Simulation summary

GGA-PBE predicts that ordered ZnSe0.25Te0.75 (space group P3m1, no. 156) (remark: without LO-TO splitting) has a maximum zone-center phonon frequency (no LO-TO splitting) of 209 cm⁻¹.

r²SCAN gives CdTe (space group P63/mmc, no. 194) a density of states within about 0.2 eV of the Fermi energy of 0.159 states/eV per atom and a mean carrier speed at the Fermi energy of 4.469 10⁵ m/s.

optB88-vdW gives a freestanding sheet of MoO2Br2 a calculated direct band gap of 0.890 eV.

SCAN predicts that Co6ZrSiGe5 (space group P6mm, no. 183) has a V/N of 12.6 Å³/atom.

PET-MAD-S 1.6 (machine-learned potential) predicts that NiAu2InSn (space group P3m1, no. 156) (external pressure of 1.5 GPa) has a V/N of 19.4 Å³/atom.

r²SCAN gives ordered Zr0.5Ti0.5GeSi (space group P2, no. 3) a density of states within about 0.4 eV of the Fermi energy of 0.343 states/eV per atom.

GGA-PBE gives ordered Ge0.25Si0.75O2 (space group C2/m, no. 12) (-1.5% (100) biaxial strain) a V/N of 8.3 Å³/atom.

GGA-PBE gives SiSn (space group P3m1) (-1.5% biaxial strain in the (0001) plane) a strain along the (0001) plane normal of 0.855 %.

r2SCAN+rVV10 gives marcasite-type RuP2 a θD from the mean sound velocity of 671.3 K.

GGA-PBEsol predicts that Zr2V (space group P-6m2, no. 187) has a calculated band-gap energy of 0.00 eV.

r²SCAN gives Ba2ScNbO6 (space group P4/mmm, no. 123) (uniaxial ε_[110] = +3%, ε⊥ = 0) a strain energy of 10.77 meV atom⁻¹ and a uniaxial tensile stress (negative in compression) of 8.353 GPa.

GFN1-xTB (tight binding) gives W4S7Te (space group Cm) (+0.8% uniaxial strain along [100]) a reciprocal of the direction-averaged inverse hole effective mass of 0.648 m0, a strain energy of 0.639 meV atom⁻¹ and a uniaxial tensile stress (negative in compression) of 1.454 GPa.

GGA-PBEsol predicts that ZrSi2O6 (space group C2, no. 5) has a cell parameter a of 9.922 angstrom, a unit-cell parameter b of 4.904 angstrom, a c of 5.811 angstrom, a volumetric mass density of 2.861 g/cm³, a ⟨dNN⟩ of 1.662 angstrom and a conventional unit-cell parameter β of 92.25 deg.

PET-MAD-S 1.6 (machine-learned potential) gives Hf6AlSiC4 (space group P-6m2) an elastic modulus C44 of 129.9 GPa.

LDA predicts that ReMn2Sn (space group Fm-3m, no. 225) (remark: doubtful) has an E_f of 0.29 eV atom⁻¹.

GGA-PBE gives SnC (space group P3m1, no. 156) a density of states within about 0.2 eV of the Fermi energy of 0.100 states/eV per atom.

LDA predicts that tetradymite-type Sb2SeTe2 (+1.5% biaxial (0001) strain at constant perpendicular cell length) has a strain energy of 5.089 meV atom⁻¹ and a ⟨σ∥⟩ (tension positive) of 1.778 GPa.

Experiment gives Rh (Fm-3m) a bulk modulus of 271 GPa (fcc). GGA-PBEsol gives Rh a B0 of 298 GPa.

PBE+D3(BJ) predicts that VAsBr (space group P3m1, no. 156) has a density of states within about 0.2 eV of the Fermi energy of 0.714 states/eV per atom, a mean carrier speed at the Fermi energy of 2.242 10⁵ m/s, a spin polarization ratio near the Fermi energy of 21.09 % and a maximum site-projected spin moment of 0.674 Bohr magnetons.

In experiments on BN (F-43m), the volume is 5.91 Å³/atom (diffraction). LDA gives BN (space group Fmm2) a V/N of 8.8 Å³/atom.

HSE06@PBE predicts that ordered AlP0.5As0.5 (space group R3m, no. 160) (uniaxial ε_[0001] = +3%, ε⊥ = 0) has a calculated direct band gap of 2.658 eV.

GGA-PBEsol gives Nb6BiSb (space group Pm-3, no. 200) an E_f of -0.19 eV atom⁻¹.

PET-OMat-S+D3(BJ) (machine-learned potential) predicts that ordered Cs0.5Na0.5PbBr3 (space group P4/mmm, no. 123) has an E_f of -1.37 eV atom⁻¹.

r²SCAN gives TiMoC2 (space group R-3m, no. 166) (uniaxial ε_[0001] = +2.4%, ε⊥ = 0) a ⟨dNN⟩ of 2.182 angstrom, a d_min(C–first shell) of 2.178 angstrom and a longest C bond length in the first coordination shell of 2.196 angstrom.

GGA-PBE predicts that TiNbGeSi3 (space group C2, no. 5) (+0.5% axial strain in the [100] direction) has a N(EF) of 0.253 states/eV per atom.

PET-MAD-S 1.6 (machine-learned potential) predicts that Zn6Sb3As (space group R-3m) has a wavenumber of the lowest-lying optical phonon at the Brillouin zone centre (negative if imaginary) of -39.67 cm⁻¹.

GGA-PBEsol predicts that D022 NbAl3 (space group I4/mmm, no. 139) (+3.6% axial strain in the [001] direction) has a wavenumber of the lowest-lying optical phonon at the Brillouin zone centre (negative if imaginary) of 158.5 cm⁻¹.

GGA-PBEsol gives ordered W0.75Mo0.25O3 (space group P4mm, no. 99) (+0.75% (001) biaxial strain) (remark: doubtful) a strain energy of 2.044 meV atom⁻¹.

PET-OMat-S (machine-learned potential) gives Ni4CdGe (space group P-6m2, no. 187) (remark: without LO-TO splitting) a maximum zone-center phonon frequency (no LO-TO splitting) of 286 cm⁻¹.

GGA-PBEsol predicts that Nb4AsP3 (space group C2) (+2% uniaxial strain along [010]) has a longest Nb bond length in the first coordination shell of 2.582 angstrom and an average transverse strain of -0.517 %.

GGA-PBEsol gives a freestanding sheet of ordered ZrSnS0.5Se3.5 (+2.4% in-plane uniaxial strain perpendicular to the shortest lattice vector, other dimensions fixed) a calculated band-gap energy of 0.00 eV.

BLYP predicts that VNbCP (space group R3m, no. 160) has a calculated band-gap energy of 0.00 eV.